Computed values

HSE gives scheelite-type barium tungsten oxide in I41/a, no. 88 a theoretical widest gap near the Fermi level of 6.337 eV and a theoretical gap between filled and empty levels of 6.337 eV.
HSE predicts that Li incorporated on the Ti sublattice (Li_Ti) in tetragonal lead(II) titanate (1 of 6 replaced) has a theoretical widest gap near the Fermi level of 1.887 eV and a theoretical gap between filled and empty levels of 0.000 eV.
GGA-PBEsol gives Bi incorporated on the Te sublattice (Bi_Te) in Ag3VTe4 in P-43m, no. 215 (with 25% bismuth) a theoretical widest gap near the Fermi level of 0.327 eV and a theoretical gap between filled and empty levels of 0.000 eV.
PBEsol0 predicts that a neutral O vacancy (V_O) (site 3 of 6) in HfTi2O6 in P1, no. 1 (36-atom supercell) has a theoretical widest gap near the Fermi level of 2.621 eV, a theoretical gap between filled and empty levels of 2.266 eV, a net spin moment of the cell of 2 μB and a largest spin moment on one atom of 0.697 μB.
r2SCAN+D4 gives ordered In0.2Ga0.8P0.8Sb0.2 in Imm2, no. 44 a theoretical widest gap near the Fermi level of 0.455 eV and a theoretical gap between filled and empty levels of 0.455 eV.
rMS-RPBEl gives N incorporated on the O sublattice (N_O) (site 1 of 3) in KGaCr2O8 in C2/m, no. 12 (1 of 24 replaced) a theoretical widest gap near the Fermi level of 1.204 eV and a theoretical gap between filled and empty levels of 0.915 eV.
HSE gives Ag incorporated on the Cd sublattice (Ag_Cd) in CdSnGe2O7 in Imma, no. 74 (1 of 4 replaced) (remark: doubtful: the cell's symmetry or starting geometry may have kept it from a lower structure) a theoretical widest gap near the Fermi level of 1.847 eV and a theoretical gap between filled and empty levels of 1.847 eV.
HISS predicts that Al incorporated on the Sn sublattice (Al_Sn) in Hf2ZrSnSe8 in P3m1, no. 156 (1 of 4 replaced) has a theoretical widest gap near the Fermi level of 1.059 eV, a theoretical gap between filled and empty levels of 0.000 eV and a largest spin moment on one atom of 0.179 μB.
HSE predicts that Cd incorporated on the Ti sublattice (Cd_Ti) in ilmenite magnesium titanium trioxide (with 25% cadmium) has a theoretical widest gap near the Fermi level of 3.036 eV, a theoretical gap between filled and empty levels of 1.338 eV, a net spin moment of the cell of 2 μB and a largest spin moment on one atom of 0.553 μB. When undoped MgTiO3 (geikielite, R-3) is measured, the band gap is 3.7 eV.
HISS predicts that KCeSiS4 in P21/m, no. 11 (remark: doubtful) has a theoretical widest gap near the Fermi level of 3.930 eV. In the lab, KCeSiS4 (P21/m) shows an optical gap of 2.68 eV (powder, diffuse reflectance).
TM gives Lu substituting for In (site 1 of 2) in γ-InSe in R3m (1 in 14) a theoretical widest gap near the Fermi level of 0.791 eV and a theoretical gap between filled and empty levels of 0.791 eV. Experiment gives undoped InSe (γ, R3m) a band gap of 1.25 eV (single crystal, 298 K, PL peak energy, exfoliated multilayer flake about 20 nm thick, photoluminescence).
HSE gives Ga2SeTe2 in Cm, no. 8 a theoretical widest gap near the Fermi level of 0.594 eV and a theoretical gap between filled and empty levels of 0.594 eV. Experiment gives Ga2SeTe2 (defect zincblende with ordered vacancy planes, F-43m) a band gap of 1.22 eV (optical transmission and reflectance).
HSE gives Te incorporated on the Cd sublattice (Te_Cd) in hawleyite (cadmium monosulfide) (1 of 16 replaced) a theoretical widest gap near the Fermi level of 1.554 eV and a theoretical gap between filled and empty levels of 1.554 eV. Measurements on undoped CdS (sphalerite, F-43m) find a band gap of 2.42 eV (298 K).
r²SCAN predicts that Ba4PI5 in P-1, no. 2 has a theoretical widest gap near the Fermi level of 2.009 eV and a theoretical gap between filled and empty levels of 2.009 eV.
GGA-PBEsol predicts that MgSc2SnN4 in Pmm2, no. 25 has a theoretical widest gap near the Fermi level of 0.678 eV and a theoretical gap between filled and empty levels of 0.678 eV.
HSE06+D3(BJ) gives Te substituting for Se (site 1 of 3) in Hf3Sn2S7Se3 in P3m1 (1 in 9) a theoretical widest gap near the Fermi level of 0.712 eV and a theoretical gap between filled and empty levels of 0.712 eV.
HSE06+D3 predicts that Ni incorporated on the Li sublattice (Ni_Li) in LiH3NI in P21, no. 4 (1 of 12 replaced) has a theoretical widest gap near the Fermi level of 3.105 eV, a theoretical gap between filled and empty levels of 3.105 eV, a net spin moment of the cell of 1 μB and a largest spin moment on one atom of 0.935 μB.
HSE predicts that a neutral Cs vacancy (V_Cs) in CsTlIn2I4 in P2/m, no. 10 (32-atom supercell) has a theoretical widest gap near the Fermi level of 1.264 eV, a theoretical gap between filled and empty levels of 0.736 eV, a net spin moment of the cell of 1 μB and a largest spin moment on one atom of 0.360 μB.
SCAN0 gives As incorporated on the Sb sublattice (As_Sb) (next to 2 Al and 2 Ga) in ordered Ga0.2Al0.8P0.4Sb0.6 in Cm, no. 8 (1 of 9 replaced) a theoretical widest gap near the Fermi level of 2.094 eV and a theoretical gap between filled and empty levels of 2.094 eV.
DSH gives R-diniobium pentoxide a theoretical widest gap near the Fermi level of 4.944 eV and a theoretical gap between filled and empty levels of 4.944 eV. When Nb2O5 (amorphous) is measured, the band gap is 3.4 eV.
GGA-PBEsol gives a neutral Sb-on-Ga antisite defect (Sb_Ga) in Ga2AlPSb2 in I-4m2, no. 119 (30-atom supercell) a theoretical widest gap near the Fermi level of 0.313 eV and a theoretical gap between filled and empty levels of 0.313 eV.
GGA-PBEsol gives calcite calcium carbonate in R-3c, no. 167 a theoretical widest gap near the Fermi level of 5.044 eV and a theoretical gap between filled and empty levels of 5.044 eV.
HSE predicts that Pd incorporated on the Nb sublattice (Pd_Nb) (3-fold site) in hexagonal perovskite Ba5Nb4O15 (1 of 4 replaced) has a theoretical widest gap near the Fermi level of 1.820 eV, a theoretical gap between filled and empty levels of 0.711 eV, a net spin moment of the cell of 1 μB and a largest spin moment on one atom of 0.251 μB. Experimentally, undoped Ba5Nb4O15 (P-3m1) has a band gap of 3.91 eV (powder, diffuse reflectance onset).
B1WC gives Be incorporated on the Si sublattice (Be_Si) (site 1 of 2) in kyanite (Al2SiO5) (1 of 4 replaced) a theoretical widest gap near the Fermi level of 5.662 eV, a theoretical gap between filled and empty levels of 0.517 eV, a net spin moment of the cell of 2 μB and a largest spin moment on one atom of 0.556 μB. Experiment gives undoped Al2SiO5 (kyanite, P-1) a band gap of 9.4 eV (300 K, normal-incidence specular reflectance).
AM05 predicts that bismuth orthoniobate (BiNbO4) in P-1, no. 2 has a theoretical widest gap near the Fermi level of 2.781 eV and a theoretical gap between filled and empty levels of 2.781 eV. When it is measured, the optical gap is 3.36 eV (at an unstated temperature, by diffuse reflectance, on a polycrystal).
HSE gives Cd incorporated on the Al sublattice (Cd_Al) (site 3 of 3) in Sc2InAl3N6 in Pmm2, no. 25 (1 of 12 replaced) a theoretical widest gap near the Fermi level of 1.263 eV, a theoretical gap between filled and empty levels of 0.735 eV, a net spin moment of the cell of 1 μB and a largest spin moment on one atom of 0.197 μB.
rev-vdW-DF2 predicts that K2NaIrCl6 in I4/m, no. 87 has a theoretical widest gap near the Fermi level of 1.635 eV and a theoretical gap between filled and empty levels of 1.635 eV.
r2SCAN+rVV10 predicts that GaAl6P7 in R3, no. 146 has a theoretical widest gap near the Fermi level of 1.873 eV and a theoretical gap between filled and empty levels of 1.873 eV.
r2SCAN+D3(BJ) gives In6GaP4As3 in P1, no. 1 a theoretical widest gap near the Fermi level of 0.688 eV and a theoretical gap between filled and empty levels of 0.688 eV.
HSE gives a neutral In vacancy (V_In) in Sc2InN3 in Pmmm, no. 47 (24-atom supercell) (remark: doubtful: the moment doesn't fit the electron count, so bands are partly filled on this k-mesh) a theoretical widest gap near the Fermi level of 0.718 eV, a theoretical gap between filled and empty levels of 0.000 eV, a net spin moment of the cell of 2.5 μB and a largest spin moment on one atom of 0.426 μB.
HSE predicts that P substituting for C in LaCO in C2/m (1 in 8) has a theoretical widest gap near the Fermi level of 1.877 eV, a theoretical gap between filled and empty levels of 0.997 eV, a net spin moment of the cell of 1 μB and a largest spin moment on one atom of 0.216 μB.
SCAN+rVV10 gives Cd incorporated on the Bi sublattice (Cd_Bi) (site 1 of 2) in SrBi2O4 in C2/m, no. 12 (1 of 8 replaced) a theoretical widest gap near the Fermi level of 1.499 eV and a theoretical gap between filled and empty levels of 0.837 eV.